Simulation summary

PBE+D3 run on MgO2Zn (space group P4/mmm, No. 123) finished: calculated lowest direct band-gap energy E_dir = 2.923 eV [experimental value: MgO2Zn (alloy, P63mc): band gap 4.5 eV (film)]
HSE06@PBE run on lithium tetrachlorogallate (space group C2/m, No. 12), ultrathin sheet, 2 layers thick finished: calculated lowest direct band-gap energy E_dir = 4.578 eV
r2SCAN meta-GGA run on AlAs5Ga4 (space group Imm2, No. 44), (1 0 0) slab, film 8.1 angstroms in thickness finished: calculated lowest direct band-gap energy E_dir = 1.360 eV [experimental value: Al0.2Ga0.8As (alloy, F-43m): band gap 1.76 eV (film, low temperature, -400 mV bias, photocurrent onset)]
DFT (PBE) run on Zn2CdS3 (space group Cmc21) finished: calculated lowest direct band-gap energy E_dir = 1.660 eV
DFT-LDA run on tetragonal silicon(IV) sulfide (space group I-42d, No. 122), (1 1 0) slab, film 11.7 angstroms in thickness finished: calculated lowest direct band-gap energy E_dir = 2.385 eV
RPBE run on O3-NaO2Sc, (11-20) slab, film 4.7 angstroms in thickness finished: calculated lowest direct band-gap energy E_dir = 2.714 eV
r2SCAN meta-GGA run on chalcopyrite cadmium germanium diarsenide (space group I-42d, No. 122), (1 1 0) slab, film 4.2 angstroms in thickness finished: calculated lowest direct band-gap energy E_dir = 1.176 eV [experimental value: bulk CdGeAs2 (I-42d): band gap 0.53 eV (0 K)]
PBE0@PBE run on HfSe4Zr (space group C2/m, No. 12), ultrathin sheet, 3 layers thick (remark: doubtful: the step to a band edge, which was taken from another method's bands, may not hold here) finished: calculated lowest direct band-gap energy E_dir = 1.723 eV
HSE06 hybrid DFT run on Sn2SSe3 (space group Pm), sheet, 3 layers finished: calculated lowest direct band-gap energy E_dir = 1.458 eV
HSE06@PBE run on rhombohedral BiAlO3 (space group R3c), (11-20) surface, 5.4 Å film finished: calculated lowest direct band-gap energy E_dir = 3.708 eV
HSE06@PBE run on t-hafnium(IV) oxide, (1 0 1) slab, film 11.9 angstroms in thickness finished: calculated lowest direct band-gap energy E_dir = 6.109 eV [experimental value: bulk HfO2 (monoclinic, P21/c): smallest direct gap 5.61 eV (powder, 300 K, diffuse reflectance)]
HSE06 hybrid DFT run on Sb2SeTe2 (space group R3m, No. 160), ultrathin sheet, 1L nanosheet finished: calculated lowest direct band-gap energy E_dir = 1.165 eV [experimental value: bulk Sb2SeTe2 (alloy, R-3m): band gap 0.24 eV (300 K, infrared transmission)]
HSE06@PBE run on wurtzite gallium monophosphide (space group P63mc, No. 186), (10-10) slab, film 13.4 angstroms in thickness finished: calculated lowest direct band-gap energy E_dir = 2.228 eV [experimental value: GaP (P63mc): band gap 2.19 eV (nanostructure, film, 10 K, photoluminescence excitation)]
HSE06@PBE run on O8SiSnZr2 (space group I-4m2, No. 119), (1 0 0) slab, film 6.8 angstroms in thickness finished: calculated lowest direct band-gap energy E_dir = 4.062 eV
HSEsol run on CuPt-ordered InGaAs2 (space group R3m) (remark: doubtful: the result may owe much to the strain of another method's geometry) finished: calculated lowest direct band-gap energy E_dir = 0.159 eV [experimental value: Ga0.5In0.5As (alloy, F-43m): band gap 0.81 eV]
HSEsol run on GeHfO7Sc2 (space group Cm, No. 8) finished: calculated lowest direct band-gap energy E_dir = 6.259 eV
HSE06@PBE run on α-germanium(II) sulfide, ultrathin sheet, 2 layers thick finished: calculated lowest direct band-gap energy E_dir = 2.155 eV [experimental value: bulk GeS (Pnma): smallest direct gap 1.6 eV (single crystal, room-temperature absorption)]
PBE+D3(BJ) run on Cl6Mg2Zn (space group C2/m, No. 12), ultrathin sheet, 2 layers thick finished: calculated lowest direct band-gap energy E_dir = 4.773 eV
HSE06@PBE run on GeSeSnTe (space group R3m, No. 160) finished: calculated lowest direct band-gap energy E_dir = 0.264 eV
DFT (PBEsol) run on As2In3P (space group Imm2, No. 44), (0 1 0) slab, film 19.2 angstroms in thickness finished: calculated lowest direct band-gap energy E_dir = 0.514 eV [experimental value: bulk As2In3P (alloy, F-43m): band gap 0.7 eV (0 K, transmission edge and photoluminescence)]
DFT-LDA run on reidite (zirconium(IV) silicate) finished: calculated lowest direct band-gap energy E_dir = 4.238 eV
HSE06 hybrid DFT run on zirconium(IV) oxide (space group Pnma, No. 62), (0 1 0) slab, film 8.0 angstroms in thickness finished: calculated lowest direct band-gap energy E_dir = 5.947 eV [experimental value: bulk ZrO2 (monoclinic, P21/c): smallest direct gap 5.3 eV (electron energy loss spectroscopy)]
DFT (PBEsol) run on PbS3Sn2 (space group P-3m1, No. 164), (10-10) slab, film 14.5 angstroms in thickness finished: calculated lowest direct band-gap energy E_dir = 0.696 eV
HSE06+D3(BJ) run on Sb4Se3Te3 (space group C2/m), sheet, 1 layer finished: calculated lowest direct band-gap energy E_dir = 1.225 eV
GLLB-SC run on MoTe4W (space group Pmma, No. 51), ultrathin sheet, 1L nanosheet finished: calculated lowest direct band-gap energy E_dir = 1.431 eV
HSE06 hybrid DFT run on SSeSn (space group P3m1, No. 156), ultrathin sheet, 3 layers thick finished: calculated lowest direct band-gap energy E_dir = 1.897 eV
r2SCAN meta-GGA run on Hf3O8Zr (space group Cmmm, No. 65) finished: calculated lowest direct band-gap energy E_dir = 4.337 eV
r²SCAN+rVV10 run on zirconium triselenide (space group P21/m, No. 11), ultrathin sheet, 1L nanosheet finished: calculated lowest direct band-gap energy E_dir = 0.851 eV
HSE06@PBE run on In2AlPAs2 (space group Cm) finished: calculated lowest direct band-gap energy E_dir = 1.096 eV
HSE03 run on titanium disulphide (space group I-42d, No. 122), (1 1 0) slab, film 5.7 angstroms in thickness finished: calculated lowest direct band-gap energy E_dir = 1.897 eV
HSE06@PBE run on InTe (space group P63/mmc), sheet, 2 layers finished: calculated lowest direct band-gap energy E_dir = 1.603 eV [experimental value: InTe (P63/mmc): band gap 1.8 eV (film, 2 layers, scanning tunnelling spectroscopy)]
HSE06 hybrid DFT run on In2AlP2As (space group Imm2) finished: calculated lowest direct band-gap energy E_dir = 1.680 eV